{"compound": "Pt₅NiSb", "space_group": "P4/mmm, tetragonal", "method": "PBEsol", "mean atomic volume [Å^3/atom]": 16.2}
{"compound": "NaAg₂AlF₆", "space_group": "Fm3̄m, cubic", "method": "MS-B86bl", "mean atomic volume [Å^3/atom]": 13.3}
{"compound": "AgPd2Zn", "space_group": "Fm-3m", "system": "started as Fm-3m", "method": "PET-MAD-S 1.6 (machine-learned potential)", "mean atomic volume [Å^3/atom]": 15.1}
{"compound": "CuZr₂Sb₃", "space_group": "P4̄m2, tetragonal", "system": "-1% biaxial strain in the (001) plane", "measured": "unstrained CuZr2Sb3 (P-4m2): volume 22.51 Å³/atom (diffraction)", "method": "LDA", "mean atomic volume [Å^3/atom]": 20.9}
{"compound": "KAgGe₂H₆", "space_group": "Pm, monoclinic", "method": "LDA", "remark": "doubtful: it relaxed to a cell whose proportions differ from the given one's by over 8%", "mean atomic volume [Å^3/atom]": 14.7}
{"compound": "V₅Al₂C₃", "space_group": "R3̄m, rhombohedral", "method": "PBEsol", "mean atomic volume [Å^3/atom]": 11.1}
{"compound": "Ba₂LiAuIn₄", "space_group": "Amm2, orthorhombic", "method": "PBEsol", "mean atomic volume [Å^3/atom]": 27.9}
{"compound": "Hf4AgIn3", "space_group": "I4/mmm", "system": "+1% biaxial strain in the (100) plane", "method": "PET-OMat-S (machine-learned potential)", "mean atomic volume [Å^3/atom]": 21.3}
{"compound": "Ag3AsO4", "space_group": "R3c", "system": "-0.5% uniaxial strain along [11-20]", "measured": "unstrained Ag3AsO4 (P-43n): volume 14.31 Å³/atom (diffraction)", "method": "HSE06", "mean atomic volume [Å^3/atom]": 14.8}
{"compound": "Ti₂MoC₂", "space_group": "P6̄m2, hexagonal", "method": "PET-OMAD-S (machine-learned potential)", "mean atomic volume [Å^3/atom]": 11.9}
{"compound": "Ga₄Al₃P₂As₅", "space_group": "Imm2, orthorhombic", "method": "GFN1-xTB (tight binding)", "mean atomic volume [Å^3/atom]": 22.6}
{"compound": "BiIn2FeO6", "space_group": "R3", "method": "MACE-MPA-0 (machine-learned potential)", "remark": "not the ground state", "mean atomic volume [Å^3/atom]": 13.4}
{"compound": "W₃Pt", "space_group": "Pm3̄n, cubic", "method": "r2SCAN", "mean atomic volume [Å^3/atom]": 15.7}
{"compound": "MnRhAsO", "space_group": "Pmmn, orthorhombic", "system": "spins parallel", "method": "PBEsol", "mean atomic volume [Å^3/atom]": 17.0}
{"compound": "CoNi₄Al₅", "space_group": "P3m1, trigonal", "system": "-2.4% biaxial strain in the (0001) plane", "method": "MACE-MPA-0 (machine-learned potential)", "mean atomic volume [Å^3/atom]": 12.4}
{"compound": "Sn₆Ge₅Si", "space_group": "P3m1, trigonal", "system": "-0.8% biaxial strain in the (0001) plane", "method": "GFN1-xTB (tight binding)", "mean atomic volume [Å^3/atom]": 28.1}